DFT results

r2SCAN+rVV10 gives Cs2NiHgH6 [Fm-3m, No. 225] a volume of 16.6 Å³/atom.
HSE gives Li6NBrCl2 [C2/m, No. 12] a volume of 17.2 Å³/atom.
r²SCAN gives LiCu2O3 [C2/m] a volume of 9.4 Å³/atom.
GGA-PBEsol predicts that Mg2FeH6 [Fm-3m, No. 225] has a volume of 7.1 Å³/atom. Experiment gives Mg2FeH6 (Fm-3m) a volume of 7.38 Å³/atom (diffraction).
r2SCAN+rVV10 gives Ba2SbI [R-3m, No. 166] a volume of 45.2 Å³/atom.
HSE predicts that TlLuF4 [P3121, No. 152] has a volume of 16.9 Å³/atom.
r²SCAN predicts that CeRu5Al4 [C2/m, No. 12] has a volume of 14.5 Å³/atom.
r²SCAN predicts that L10 PdZn [P4/mmm] has a volume of 13.9 Å³/atom. In experiments on it, the volume is 14.06 Å³/atom (diffraction).
r²SCAN predicts that PN2H [P212121, No. 19] has a volume of 9.7 Å³/atom.
r²SCAN predicts that BaZn [Cmcm, No. 63] has a volume of 37.7 Å³/atom.
r2SCAN+U gives BaSrNiPoO6 [F-43m, No. 216] a volume of 13.7 Å³/atom.
r2SCAN+D4 predicts that HfMoO4(TeO3) [P-1, No. 2] has a volume of 16.8 Å³/atom.
r2SCAN+U predicts that Rb3CoF6 [C2/m, No. 12] (spin-restricted) has a volume of 17.4 Å³/atom.
r²SCAN predicts that Ni2CuSi [Fm-3m] has a volume of 10.7 Å³/atom.
r²SCAN gives Rb2SnTeO6 [P-31c, No. 163] a volume of 16.8 Å³/atom.
r²SCAN gives Hf6FeGa2 [P-62m] (no spin) a volume of 19.1 Å³/atom.
r²SCAN gives NaMgH2 [P4/mmm] a volume of 13.9 Å³/atom.
GGA-PBEsol predicts that Fe3Co4NiGa2 [R-3m] has a volume of 11.2 Å³/atom.
r²SCAN predicts that K2O [P21/c, No. 14] has a volume of 22.2 Å³/atom. Measurements on K2O (Fm-3m) find a volume of 22.22 Å³/atom (diffraction).
r2SCAN+U gives Na3Co3Al2O9 [P321, No. 150] a volume of 10.2 Å³/atom.
r²SCAN gives BeBCN3 [Cmc21, No. 36] a volume of 8.0 Å³/atom.
r²SCAN gives FeCoAs4 [C2/m] (no spin) a volume of 15.2 Å³/atom.
r²SCAN predicts that ordered InSb0.25As0.75 [P-43m, No. 215] has a volume of 30.1 Å³/atom.
r2SCAN+rVV10 gives Pb2OsBr6 [P21/c, No. 14] a volume of 27.7 Å³/atom.
r²SCAN predicts that Cs2Au5 [P63/mmc, No. 194] has a volume of 29.1 Å³/atom.
r²SCAN gives Mn3V2WO9 [P63cm, No. 185] a volume of 10.8 Å³/atom.
r2SCAN+rVV10 predicts that Rb2VCl4 [I4/mmm, No. 139] has a volume of 27.7 Å³/atom.
r2SCAN+U predicts that AgNiMoF6 [R3, No. 146] has a volume of 13.9 Å³/atom.
GGA-PBE predicts that B2 LuRh has a volume of 19.0 Å³/atom. Experimentally, it has a volume of 18.53 Å³/atom (diffraction).
r2SCAN+rVV10 gives KBe2F5 [C2, No. 5] a volume of 12.4 Å³/atom.
r²SCAN predicts that CaCu2MgN2 [P-4m2] has a volume of 13.6 Å³/atom.
r2SCAN+U predicts that LiFe3O6 [R3, No. 146] has a volume of 9.7 Å³/atom.